DFT results

tetragonal Fe₂SSe (P4mm) by DFT (LDA) -> mean atomic volume 15.7 Å3/atom
trigonal Ge₇Sn (P3m1), (0001)-plane biaxial strain: +3%, cell clamped out of plane by DFT (PBE) (remark: without LO-TO splitting) -> ω_max(Γ) 260 cm^-1; vs observed: Ge0.875Sn0.125 (alloy, diamond cubic, biaxially strained, Fd-3m): highest zone-centre phonon = 295 cm⁻¹ (film, 125 K, Raman spectroscopy)
monoclinic Ga₄Al₄P₃As₅ (Pm), +0.8% [010] uniaxial strain by HSE06@PBE -> computed electronic band gap 1.77 eV
thortveitite-type Cu₂As₂O₇ by DFT (PBEsol) -> DOS near EF (about ±0.4 eV) 0.211 states/eV per atom, spin polarisation near the Fermi level -9.34 %, highest spin moment of any atom 0.552 μB
tetragonal LaMgSi (I4₁md) by DFT (PBE) (remark: doubtful; without LO-TO splitting) -> ω_max(Γ) 484 cm^-1
trigonal CoPdCu (P3m1) by MACE-MPA-0 (machine-learned potential) (remark: without LO-TO splitting) -> ω_max(Γ) 237 cm^-1
hexagonal LiZn₃B (P6/mmm) by MACE-MPA-0 (machine-learned potential) -> lowest optical phonon frequency at Γ (imaginary shown as negative) 32.53 cm^-1
monoclinic PtPdSi₂ (P2₁/m) by SevenNet-l3i5 (machine-learned potential) (remark: without LO-TO splitting) -> ω_max(Γ) 362 cm^-1
monoclinic GaVC₂ (Cm), +4.5% isotropic strain within the (001) plane by DFT (r2SCAN) (remark: doubtful: the gap is so narrow that the bands may be inverted) -> average electron effective mass 1.65 m0
tetragonal In₂GaP₃ (I4̄m2), (110)-plane biaxial strain: -3%, cell clamped out of plane by HSE06@PBE -> computed electronic band gap 1.88 eV
cubic ZnTe by HSE06@PBE -> computed electronic band gap 1.94 eV; vs observed: band gap = 2.26 eV (cubic, 300 K)
LiIrIn2 (Fm-3m) by vdW-DF -> formation energy -0.24 eV atom⁻¹